Computed values

| compound | space group | system | method | remark | calculated E_gap [eV] | experiment |
|---|---|---|---|---|---|---|
| SrPtO₃ | #63 | (110) surface, 12.2 Å slab | HISS+SOC | - | 2.6 | - |
| GdCrO3 | Pnma | (001) surface, 10.5 Å film | HSE06 hybrid DFT | not the ground state | 3.2 | GdCrO3 (Pnma): optical gap 3.21 eV (from a Tauc plot for a direct gap, at an unstated temperature, by diffuse reflectance, on a powder) |
| Rh₈Cu | #139 | - | r2SCAN+SOC | - | 0.0 | - |
| AgPdAu₂Sn₁₆ | #3 | - | r2SCAN meta-GGA | - | 0.0 | - |